Calculated properties

Q: What does PET-MAD-S 1.6 (machine-learned potential) give for AlHf2C (space group P6_3/mmc) (using the Ta2AlC cell parameters)?
A: The K0 is 217 GPa.

Task: estimate the PBEsol result for Sn4Rh3 (space group R-3m) (remark: doubtful: the cell is unstable against strain in DFT).
Answer: elastic stiffness constant C11 115.1 GPa, elastic stiffness constant C12 178.4 GPa, elastic stiffness constant C13 114.7 GPa, elastic stiffness constant C33 180.0 GPa and elastic stiffness constant C44 -11.18 GPa

In the lab, FeO (Fm-3m) shows an ordered moment of 4.03 μB (for Fe, for the composition Fe₀.₉₉O, at 8 K, by neutron diffraction, on a powder).
Q: What does LDA give for FeO (space group I4/mmm) (remark: not the ground state)?
A: The DOS within ~0.4 eV of EF is 1.295 states/eV per atom and the largest atomic spin magnetic moment is 3.292 Bohr magnetons.

Task: estimate the LDA result for Ti3HfGe4 (space group Pmmm) (shear strain of +3.38% between the [100] and [010] directions).
Answer: calculated bandgap energy 0.00 eV

Task: estimate the r2SCAN+SOC result for WV2Si6 (space group C222) (-1% [001] uniaxial strain).
Answer: calculated bandgap energy 0.00 eV

Task: estimate the r2SCAN result for VCo3 (space group Pm-3m).
Answer: formation energy per atom -0.02 eV atom⁻¹

Q: What does PET-OMat-S (machine-learned potential) give for Al2Fe5Cr (space group I4/mmm) (-1.2% [001] uniaxial strain)?
A: The strain energy Es is 0.909 meV atom⁻¹ and the uniaxial stress (+ tensile, − compressive) is -2.202 GPa.

Task: estimate the PBEsol+U result for ZnMnF4 (space group P-1) (remark: not the ground state).
Answer: calculated bandgap energy 2.44 eV

Task: estimate the LDA result for C2H12Ga2N2 (space group P2_1/c) (at a pressure of 8 GPa).
Answer: me* 1.25 m0

Q: What does r2SCAN give for NiNb2 (space group Fmmm) (using the Nb2Pd cell parameters)?
A: The K0 is 131 GPa.

Task: estimate the HSE06 result for UB2C (space group Pmma).
Answer: DOS within ~0.2 eV of EF 0.632 states/eV per atom

Task: estimate the PBEsol result for Pb4Po3Te (space group Pm-3m).
Answer: volume per atom 35.0 Å³/atom

Q: What does PBEsol give for BiScPb2O6 (space group R-3) (+1.5% [0001] uniaxial strain)?
A: The me* is 0.54 m0.

Q: What does HSE06 give for ReLi2Cl6 (space group P-31m) (using the Li2ReBr6 cell parameters)?
A: The largest atomic spin magnetic moment is 2.171 Bohr magnetons.

Q: What does PBEsol give for MoTa5 (space group Cmmm) (at a pressure of 16 GPa)?
A: The volume per atom is 16.1 Å³/atom.

Measurements on PtGe (Pnma) find a formation enthalpy of -90.79 kJ/mol, or -0.4705 eV/atom (direct synthesis calorimetry).
Q: What does HSE06 give for PtGe (space group P6_3/mmc) (remark: doubtful: it includes the strain energy of another functional's geometry)?
A: The formation energy per atom is -0.54 eV atom⁻¹.

Task: estimate the PET-OMat-S (machine-learned potential) result for TiMo4Ru (space group C2/m).
Answer: formation energy per atom -0.05 eV atom⁻¹

Task: estimate the r2SCAN0 result for GaAlAg2Se4 (space group I-4).
Answer: onset of the high-absorption region (α ≥ 10/μm) 3.901 eV, reflectance (589 nm) 18.35 %, index of refraction at 589 nm 2.499, extinction coefficient κ (λ = 589 nm) 0.000, index of refraction at 193 nm 2.781 and extinction coefficient κ (λ = 193 nm) 1.395

Q: What does r2SCAN give for PdB (space group I41/amd) (on the lattice of CoB)?
A: The average nearest-neighbor distance is 1.879 Å and the average nearest-neighbor distance at the 7-coordinate Pd site is 2.132 Å.

Q: What does HSE06 give for Co8W2NbTa (space group P3m1) (-4.5% [1-100] uniaxial strain)?
A: The calculated bandgap energy is 0.00 eV.

Task: estimate the TM result for Ti2N2Te (space group P-3m1).
Answer: DOS within ~0.2 eV of EF 0.284 states/eV per atom

Q: What does r2SCAN give for ScHf2VC4 (space group P2/m) (on the lattice of ScHf2TaC4)?
A: The average nearest-neighbor distance is 2.257 Å and the average nearest-neighbor distance at the 6-coordinate V site is 2.232 Å.

Task: estimate the PBEsol result for V3TaO8 (space group R-3) (using the TaIr3O8 cell parameters).
Answer: K0 214 GPa

Q: What does HSE06 give for Sn3Pd2Ni6Sb (space group Pmm2) (-0.5% [001] uniaxial strain)?
A: The DOS within ~0.4 eV of EF is 0.430 states/eV per atom, the strain energy Es is 0.110 meV atom⁻¹ and the uniaxial stress (+ tensile, − compressive) is -0.608 GPa.

Q: What does MACE-MPA-0 (machine-learned potential) give for Cd3Sn2Se4Te (space group Imm2) (remark: without LO-TO splitting)?
A: The highest phonon wavenumber at q = 0 (without LO–TO splitting) is 167 cm^-1.

Q: What does AM05 give for GaAgY (space group C2/m)?
A: The DOS within ~0.2 eV of EF is 0.511 states/eV per atom.

Task: estimate the HSE06 result for MgPbSrH6 (space group P3m1) (shear strain of +2.4% between the [0001] and [1-100] directions).
Answer: calculated bandgap energy 2.13 eV

Q: What does r2SCAN give for MnB4 (space group Pnnm) (-0.75% [001] uniaxial strain)?
A: The DOS within ~0.2 eV of EF is 0.128 states/eV per atom, the DOS spin polarization near EF is 4.40 % and the largest atomic spin magnetic moment is 0.734 Bohr magnetons.

Task: estimate the r2SCAN result for Zr4O2SbS (space group P-6m2).
Answer: DOS within ~0.2 eV of EF 0.478 states/eV per atom

Q: What does PBEsol give for NaCaLaBr6 (space group P3)?
A: The elastic stiffness constant C33 is 48.73 GPa, the elastic stiffness constant C44 is 21.64 GPa, the Poisson's ratio νH in the Hill approximation is 0.313, the longitudinal acoustic velocity (polycrystalline average) is 3.468 km s⁻¹, the polycrystalline transverse sound velocity is 1.809 km s⁻¹ and the θD from the mean sound velocity is 200.4 K.

Q: What does PBEsol give for Pd5Al (space group Pmmn)?
A: The K0 is 197 GPa.

Q: What does PBEsol give for AuAgLa6O12 (space group C2/m)?
A: The volume per atom is 15.1 Å³/atom.